LDA run on iron aluminum silicide Fe₂AlSi (space group P4/mmm, no. 123), -2.4% isotropic strain within the (100) plane finished: atomic volume = 10.2 Å3/atom
PET-OMat-S (machine-learned potential) run on wurtzite gallium arsenide (space group P6₃mc, no. 186) finished: atomic volume = 23.8 Å3/atom [experiment: GaAs (F-43m): volume = 22.59 Å³/atom (diffraction)]